Within HSEsol, the (010) surface of Hf2CoAu (P21/m) (4.2 Å film) is found to have a calculated bandgap energy of 0.00 eV.
A neutral Al-on-Co antisite defect in cubic MoCo2Al (#225) (32-atom cell, chemical potentials of the pure elements) was studied in DFT (PBEsol), where its ΔEf equals 0.83 eV.
Within vdW-DF-cx, a neutral Ru vacancy in Y3Ru2Al9 (Immm) (28-atom cell, from the pure elements) (remark: doubtful: it includes the strain energy of another functional's geometry) is found to have a ΔEf of 2.24 eV.
Within PBEsol+DMFT, WFePd6 (P4/mmm) is found to have a largest long-lived d-shell local moment in the paramagnetic state of 2.946 Bohr magnetons and a max. d-shell μ_inst of 3.017 Bohr magnetons.
Within r2SCAN meta-GGA, tetragonal TaNbPd (#129) is found to have a N(E) within ~0.4 eV of EF of 0.736 states/eV per atom.
A neutral B interstitial in LaFeSi2 (P21/m) (32-atom cell, from the pure elements) was studied in DFT-LDA (remark: doubtful: it includes the strain energy of another functional's geometry), where its ΔEf equals 1.61 eV.
Sn substituting for Ta (3-fold site) in Ba5Ta4O15 (P-3m1) (1 in 4) was studied in r2SCAN-L (remark: doubtful: it includes the strain energy of another functional's geometry), where its ΔE_sub equals 7.14 eV.
Within DFT-LDA, a (001)-oriented surface of orthorhombic YAl (#63) (6.6 Å thick layer) is found to have a vacuum work function of 3.61 eV.
Te substituting for As in monoclinic Ga2Al2AsSb3 (#5) (1 out of 4) was studied in r2SCAN+D3(BJ)-ATM, where its calculated largest energy gap near the Fermi level equals 0.977 eV and its calculated gap between the highest occupied and lowest unoccupied levels equals 0.000 eV.
Within r2SCAN meta-GGA, a (11-20)-oriented surface of hexagonal K6AsBi (#187) (14.9 Å thick layer) is found to have a calculated Eg (direct) of 0.204 eV.
Within optB86b-vdW, a (100)-oriented surface of tetragonal Ti2Al3 (#139) (8.3 Å thick layer) is found to have a N(E) within ~0.2 eV of EF of 0.865 states/eV per atom.
Within DFT-LDA, ilmenite-type nickel titanate (remark: not the ground state) is found to have a maximum local spin moment of 1.466 Bohr magnetons. As measured, it has an ordered moment of 2.3 μB (for Ni, neutron diffraction).
Fe substituting for Pt in rhombohedral BaPtZnIn (#160) (1 out of 8) was studied in r2SCAN meta-GGA, where its N(E) within ~0.4 eV of EF equals 0.532 states/eV per atom, its spin polarization near EF equals -7.45 %, its net spin magnetic moment per cell equals 2.63 Bohr magnetons and its maximum local spin moment equals 2.887 Bohr magnetons.
Within r2SCAN meta-GGA, Ga substituting for Sn (site 1 of 2) in orthorhombic Ni6AuIn3Sn2 (#25) (1 out of 4) is found to have a N(E) within ~0.4 eV of EF of 0.610 states/eV per atom.
Within DFT (PBEsol), the (110) surface of TaAu2Cu (P4mm) (8.1 Å film) is found to have a N(E) within ~0.2 eV of EF of 0.697 states/eV per atom.
orthorhombic MgRh2In (#63) was studied in AM05 (remark: doubtful: the cell and its end members may not have kept one structure), where its excess enthalpy over a mechanical mixture of P63/mmc Rh3In and P63/mmc Mg3In equals -369.5 meV/atom.
Zr4MoC4 (I4/m) was studied in MACE-MPA-0 (machine-learned potential), where its elastic stiffness constant C44 equals 125.8 GPa, its highest zone-center phonon frequency of the computed cell equals 640.9 cm^-1, its Poisson's ratio (Voigt–Reuss–Hill average) equals 0.249, its isotropic aggregate VP equals 7.715 km s⁻¹, its transverse acoustic velocity vT in polycrystalline form equals 4.460 km s⁻¹ and its θD^el equals 615.1 K.
A (10-10)-oriented surface of hexagonal LaNi2Ga (#194) (14.4 Å thick layer) was studied in PET-OMat-S (machine-learned potential), where its γ_surf equals 1.50 J m-2.
Within PBEsol+DMFT, a neutral Ir-on-Mn antisite defect in tetragonal MnIr3 (#139) (supercell size: 32 atoms) is found to have a largest long-lived d-shell local moment in the paramagnetic state of 2.604 Bohr magnetons and a max. d-shell μ_inst of 3.085 Bohr magnetons.
Within r2SCAN meta-GGA, tetragonal U2Ir2Tl (#127) is found to have a net spin moment of 0.78 Bohr magnetons per atom.
Within HSE06 hybrid DFT, a (11-20)-oriented surface of rhombohedral Al5PAsSb3 (#160) (8.4 Å thick layer) is found to have an electron affinity χ of 4.03 eV.
A neutral Mo vacancy in tetragonal NbV2Mo (#123) (32-atom cell, chemical potentials of the pure elements) was studied in GAM (remark: doubtful: it includes the strain energy of another functional's geometry), where its ΔEf equals 4.83 eV.
Within PET-OMAD-S (machine-learned potential), the (11-20) surface of In3AlAs4 (P3m1) (4.2 Å film) is found to have a γ_surf of 0.48 J m-2.
Within HISS+SOC, a (0001)-oriented film of Ir (iridium) (around 13 angstroms thick, outermost iridium swapped out for palladium) is found to have a N(E) within ~0.2 eV of EF of 0.881 states/eV per atom.
Within HSE06 hybrid DFT, W substituting for Nb (site 2 of 2) in rhombohedral Ti2HfNb2C5 (#160) (1 out of 8) is found to have a N(E) within ~0.4 eV of EF of 0.211 states/eV per atom.
orthorhombic SrCuO2 was studied in r2SCAN meta-GGA, where its lattice constant a equals 3.597 Å, its b-axis length equals 16.12 Å and its lattice constant c equals 3.932 Å. When it is measured, a = 3.57, b = 16.32, c = 3.91 Å (300 K, on the paper's own axes).
monoclinic Mg3ZnO4 (#6) was studied in SevenNet-0 (machine-learned potential), where its excess enthalpy over a mechanical mixture of R3m ZnO and R3m MgO equals -10.74 meV/atom.
Within rVV10, a two-dimensional crystal of monoclinic PtTa2S4Se2 (#12) (number of layers: 1) is found to have a cleavage energy Ecl of 0.44 J m-2.
Within MACE-MPA-0 (machine-learned potential), cubic Sc4As3Se (#221) is found to have a Voigt–Reuss–Hill shear modulus of 60.18 GPa, an E_VRH of 145.7 GPa, an elastic stiffness constant C11 of 199.7 GPa, an elastic stiffness constant C12 of 25.78 GPa, an elastic stiffness constant C44 of 46.86 GPa and a Poisson's ratio (Voigt–Reuss–Hill average) of 0.210.
A neutral Bi-on-Ag antisite in SrAg2BiF8 (P-1) (36-atom cell) was studied in r2SCAN+SOC, where its N(E) within ~0.4 eV of EF equals 0.471 states/eV per atom.
Within vdW-DF-C09, a neutral Sn interstitial in tetragonal SrMgAlSn2 (#119) (supercell size: 45 atoms) is found to have a N(E) within ~0.4 eV of EF of 0.362 states/eV per atom.
Within HSE06 hybrid DFT, Sc3GaN4 (C2/m) is found to have a calculated largest energy gap near the Fermi level of 1.642 eV and a calculated gap between the highest occupied and lowest unoccupied levels of 1.642 eV.